Simulation summary

FeAs2 in Pnnm / PBE (remark: doubtful: the gap is so narrow that the bands may be inverted) / effective mass of electrons: 1.65 m_0
beta-cristobalite-type GeO2 in I-42d / mBJ / effective mass of electrons: 0.67 m_0
Cd2SSe in P-4m2, +2% uniaxial strain along [001] / rev-vdW-DF2 / effective mass of electrons: 0.07 m_0
PdLi2O2 in Immm, uniaxial ε_[010] = -2.25%, ε⊥ = 0 / PBE / effective mass of electrons: 0.81 m_0
rutile SnO2 in P42/mnm / revPBE+D3 (remark: doubtful: the gap is so narrow that the bands may be inverted) / effective mass of electrons: 0.13 m_0; vs measured: electron mass = 0.24 m_e (rutile)
NaCl-type NaI, 2 GPa / r2SCAN / effective mass of electrons: 0.27 m_0
AuCs in Pm-3m, uniaxial ε_[001] = -3.6%, ε⊥ = 0 / PBEsol+D3 (remark: doubtful) / effective mass of electrons: 0.21 m_0
Li2CN2 in I4/mmm / PBE / effective mass of electrons: 0.76 m_0
Ruddlesden-Popper Sr2TiO4 in I4/mmm, -3% biaxial strain in the (001) plane, other dimensions held / PBEsol (remark: doubtful) / effective mass of electrons: 0.54 m_0
SnLi8O6 in R-3 / PBEsol / effective mass of electrons: 0.61 m_0
NaSrSb in P-62m / rev-vdW-DF2 / effective mass of electrons: 0.14 m_0
Al2GaPSb2 in Cm / r2SCAN / effective mass of electrons: 0.25 m_0
Li2O in Fm-3m, -2% (001) biaxial strain / PBEsol / effective mass of electrons: 0.50 m_0
diamond (C), +1.6% biaxial strain parallel to (001), zero out-of-plane strain / revPBE / effective mass of electrons: 0.40 m_0; vs measured: unstrained C (diamond, Fd-3m): electron mass = 0.386 m_e (single crystal, conductivity, time-resolved cyclotron resonance)
wurtzite ZnO in P63mc, +1.5% biaxial strain in the (0001) plane / PW91 / effective mass of electrons: 0.15 m_0; vs measured: unstrained ZnO (P63mc): electron mass = 0.27 m_e (mean value)
ZnMgSe2 in P3m1, -1% (0001) biaxial strain / PBEsol / effective mass of electrons: 0.13 m_0
TiSi3C4 in P-4m2, -2% (001) biaxial strain / GFN1-xTB (tight binding) (remark: doubtful) / effective mass of electrons: 6.11 m_0
CaCAs2 in R-3m / LDA (remark: doubtful) / effective mass of electrons: 0.95 m_0
zinc-blende GaAs in F-43m, -4.5% biaxial strain in the (111) plane, other dimensions held / WC (remark: doubtful) / effective mass of electrons: 0.05 m_0; vs measured: unstrained GaAs (zinc blende, F-43m): electron mass = 0.067 m_e (0 K)
Al2GaScN4 in P4mm / MS2 (remark: doubtful) / effective mass of electrons: 0.29 m_0
hexagonal diamond Si, 4 GPa / WC (remark: doubtful: the gap is so narrow that the bands may be inverted) / effective mass of electrons: 0.26 m_0; vs measured: Si (Fd-3m) at ambient pressure: electron mass = 0.26 mₑ (a conductivity mass)
rock-salt CaSe / LDA / effective mass of electrons: 0.36 m_0
TiSiC2 in P3m1 / GLLB-SC (remark: doubtful) / effective mass of electrons: 0.35 m_0
Na2O in Fm-3m / LDA / effective mass of electrons: 0.33 m_0
ZrLi2N2 in P-3m1, +1.6% biaxial strain parallel to (0001), zero out-of-plane strain / PBE / effective mass of electrons: 0.80 m_0
BaCO3 in R3m / PBE / effective mass of electrons: 0.88 m_0
cubic Li3Sb, +1.8% [001]/[110] shear strain / PBEsol+D3 (remark: doubtful: differences from other cells or methods may come from unequal k-meshes, smearings or other settings) / effective mass of electrons: 0.35 m_0
zinc-blende BP, 20 GPa / PBE+D3 / effective mass of electrons: 0.32 m_0; vs measured: BP (zincblende, F-43m) at ambient pressure: electron mass = 0.67 m_e (300 K)
In4P3Sb in I-42m / PBEsol (remark: doubtful: the gap is so narrow that the bands may be inverted) / effective mass of electrons: 0.02 m_0
NaCl-type CsF, 2 GPa / PBE / effective mass of electrons: 0.41 m_0
NaAsCO in R3m / PBEsol / effective mass of electrons: 0.63 m_0
rutile MgF2 in P42/mnm, +2% uniaxial strain along [001], other dimensions held / PBE / effective mass of electrons: 0.53 m_0